When a sheet of BiSbSeTe2 (space group C2/m) (2 layers) is calculated with PBE+D3(BJ), the calculated smallest direct gap is 0.474 eV. We ran r2SCAN on ordered Si₀.₃₇₅Ge₀.₆₂₅ (space group #215) and found that its bulk modulus is 81 GPa. We ran WC on a sheet of WMoTe2Se2 and found that its workfunction is 4.65 eV. When WMoTe4 (space group Pm) is calculated with vdW-DF (remark: doubtful: it relaxed to a cell whose proportions differ from the given one's by over 8%), the formation energy per atom is -0.07 eV per atom. When Sb_{Co}⁰ in cobalt triantimonide skutterudite (32-atom cell) is calculated with r2SCAN, the average displacement of first-nearest-neighbor atoms away from the defect site is 0.310 Å and the maximum host-atom displacement is 0.332 Å. When MoTiSi₄ (space group #22) is calculated with r2SCAN, the unit-cell parameter a is 4.665 Å, the b is 8.261 Å, the c lattice constant is 8.522 Å, the density is 5.182 g/cm³, the avg. NN distance rNN is 2.504 Å and the avg. distance from Mo to its 10 NNs is 2.658 Å. We ran r2SCAN on the (110) surface of cubic double perovskite BYNO (11.9 Å film) and found that its surface formation energy is 1.39 J m⁻². When Si_{Ge} in B20 RuGe (space group #198) (1 in 16) is calculated with HSE06@PBE, the calculated largest gap near EF is 0.563 eV and the calculated gap between the highest occupied and lowest unoccupied levels is 0.563 eV. Experimentally, undoped RuGe (B20 cubic, P213) has a band gap of 0.15 eV (ceramic, electrical resistivity). We ran LDA on V_{In}⁰ in In₂Ti₄CN (space group #164) (32-atom cell, from the pure elements) (remark: doubtful: it includes the strain energy of another functional's geometry) and found that its defect formation energy is 2.70 eV. When a (001)-oriented slab of tricobalt tetraselenide (Co₃Se₄) (about 11 Å thick, with Te for the outermost Se) is calculated with LDA, the workfunction is 4.84 eV. When Al_{Be} in α-quartz beryllium fluoride (1 in 9) is calculated with PBE, the substitution energy is 2.44 eV. We ran PBEsol on a neutral O vacancy (next to 3 Mg and 3 Zn) in Mg5Zn2O7 (space group C2/m) (56-atom cell, from the pure elements) and found that its defect formation energy is 5.19 eV. We ran PBE on InScYN₃ (space group #156) (remark: doubtful) and found that its hole conductivity effective mass (directional harmonic mean) is 0.432 m_0. When Al_{Zn} in ordered Cd₀.₅Zn₀.₅S₀.₅Se₀.₅ (space group #160) (1 in 7) is calculated with PBE, the unit-cell parameter a is 4.119 Å, the c lattice constant is 20.43 Å, the average distance from the impurity site to the 4 nearest atoms is 2.385 Å and the relative change in volume per atom is 1.549 %. We ran PW91 on the (100) surface of Ni₂CoSi₆ (space group #71) (5.7 Å film) and found that its electronic DOS in a window of about ±0.2 eV centered on the Fermi energy is 0.572 states/eV per atom. When ordered Ni₂Si₀.₅Ge₀.₅O₄ (space group #216) is calculated with rigid-ion Morse (force field), the bulk modulus is 192 GPa. We ran MACE-MPA-0 (machine-learned potential) on In₂AlGa₃Sb₆ (space group #8) and found that its shear modulus (VRH average) is 15.42 GPa, its Hill-averaged Young's modulus is 40.77 GPa, its maximum zone-centre phonon frequency ω_max of the modelled cell is 193.4 cm⁻¹, its polycrystalline Poisson's ratio ν (Hill average) is 0.322, its longitudinal wave speed cL in a polycrystal is 3.016 km s⁻¹ and its polycrystalline shear wave velocity is 1.546 km s⁻¹. When vanadium on the Zr site (site 2 of 2) in ordered Hf₀.₂₅Zr₀.₇₅O₂ (space group #25) (1 in 6) is calculated with RPBE, the M_tot per cell is 1 Bohr magnetons and the largest local spin magnetic moment μ_spin is 0.933 Bohr magnetons. We ran r2SCAN+SOC on V_{Ti}⁰ (site 1 of 2) in Ti₄ZrHfN₆ (space group #12) (24-atom cell) and found that its electronic DOS in a window of about ±0.4 eV centered on the Fermi energy is 0.335 states/eV per atom. When ordered Hf₀.₇₅Zr₀.₂₅O₂ (space group #1) is calculated with PBEsol, the formation energy per atom is -3.66 eV per atom. We ran PBEsol on the (112̄0) surface of B₃AlN₄ (space group #156) (4.0 Å film) and found that its avg. NN distance rNN is 1.523 Å, its separation of the film's two opposite outermost atomic planes is 3.158 Å and its shortest nearest-neighbor distance is 1.423 Å. When the (112̄0) surface of HfCaO₂F₂ (space group #160) (7.4 Å film) is calculated with PBE, the calculated smallest direct gap is 4.164 eV. When the (001) surface of η-Sn₄Au (space group #68) (13.1 Å film) is calculated with r2SCAN, the electronic DOS in a window of about ±0.2 eV centered on the Fermi energy is 0.477 states/eV per atom. We ran PBE on V_{Si}⁰ (site 1 of 5) in ordered Ge₀.₅Si₂.₅N₄ (space group #6) (28-atom cell) (remark: doubtful: the moment doesn't fit the electron count, so bands are partly filled on this k-mesh) and found that its M_tot per cell is 2.864 Bohr magnetons and its largest local spin magnetic moment μ_spin is 0.563 Bohr magnetons.